Calculated properties

Within rVV10, CdSn$_3$O$_4$ (space group Amm2, #38) (+2% biaxial strain in the (001) plane, other dimensions held) is found to have a frequency of the lowest Γ-point optical mode (negative values denote imaginary frequencies) of 63.27 1/cm.

AgAlGeSe$_4$ (space group I$\bar{4}$, #82) was studied in MACE-MPA-0 (machine-learned potential), where its elastic tensor component C$_{44}$ equals 23.01 GPa, its ν (Hill average) equals 0.284, its polycrystalline longitudinal elastic wave velocity v$_l$ equals 3.288 km/s, its polycrystalline transverse sound velocity equals 1.806 km/s and its Θ$_D$ (elastic) equals 201.8 K.

Within SevenNet-0 (machine-learned potential), Ca2La2Zn (space group Cmcm) is found to have a K$_0$ of 25 GPa.

Within PBEsol, Ca$_4$Mg$_2$BiAsSb$_2$ (space group Pm, #6) is found to have a ΔH$_f$ of -0.88 eV per atom.

V2CGe (space group P63/mmc) (+1.12% shear strain between [1-100] and [11-20]) was studied in PBEsol, where its bulk resistivity at room temperature equals 22.7 micro-ohm cm. In the lab, unstrained V2CGe (P63/mmc) shows a resistivity of 21 μΩ cm (295 K).

Within r²SCAN, LaNiGa (space group C2/m, #12) is found to have a cell volume per atom of 20.4 Å³/atom. In the lab, LaNiGa (P21/c) shows a volume of 20.64 Å³/atom (diffraction).

Within PBEsol, Nb$_4$Rh$_4$Sn$_3$Sb (space group P$\bar{4}$3m, #215) (-0.5% biaxial strain in the (111) plane) (remark: without LO-TO splitting) is found to have a highest Γ-point phonon frequency of 230 1/cm.

CsAg$_2$Cl$_2$I (space group P2$_1$/m, #11) was studied in HSE06 (remark: without LO-TO splitting), where its highest Γ-point phonon frequency equals 205 1/cm.

Within SevenNet-0 (machine-learned potential), fct iron platinum (on the lattice of RuPt) is found to have a frequency of the lowest Γ-point optical mode (negative values denote imaginary frequencies) of 78.52 1/cm.

Within PBEsol, BaSrLaRuO6 (space group R3) (remark: not the ground state; without LO-TO splitting) is found to have a highest Γ-point phonon frequency of 719 1/cm.

WPt2Al (space group P4/mmm) was studied in r²SCAN, where its K$_0$ equals 259 GPa.

Within rev-vdW-DF2, Ba3P2 (space group P-3m1) is found to have a cell volume per atom of 36.5 Å³/atom.

Within r²SCAN, ruthenium aluminide (space group P2/m, #10) is found to have a lattice parameter along the a axis of 2.981 Å, a lattice parameter b of 2.983 Å, a cell parameter along the c axis of 2.983 Å, a D$_{calc}$ of 8.016 g/cc, an average nearest-neighbour interatomic distance of 2.582 Å and an average distance from Ru to its 8 nearest neighbors of 2.583 Å. When RuAl (CsCl type (B2), Pm-3m) is measured, the density is 7.87 g/cm³ (theoretical density).

Within LDA (VWN), ordered Zr$_{1.5}$Ti$_{0.5}$PTe$_2$ (space group Pm, #6) is found to have a theoretical VBM–CBM gap of 0.00 eV.

Zr$_6$PtBiSb (space group P$\bar{6}$, #174) was studied in r²SCAN, where its D$_{calc}$ equals 8.837 g/cc, its average nearest-neighbour interatomic distance equals 2.876 Å, its lattice parameter along the a axis equals 7.902 Å, its cell parameter along the c axis equals 3.729 Å, its average distance from Sb to its 9 nearest neighbors equals 3.008 Å and its average distance from Bi to its 9 nearest neighbors equals 3.070 Å.

Within PET-MAD-S 1.6 (machine-learned potential), BaCuAgSnS$_3$Se (space group P1, #1) is found to have a shear modulus (VRH average) of 16.80 GPa, a polycrystalline Young's modulus (Hill) of 43.65 GPa, a highest Gamma-point phonon wavenumber of the calculated cell of 349.8 1/cm, a ν (Hill average) of 0.299, a polycrystalline longitudinal elastic wave velocity v$_l$ of 3.450 km/s and a polycrystalline transverse sound velocity of 1.848 km/s.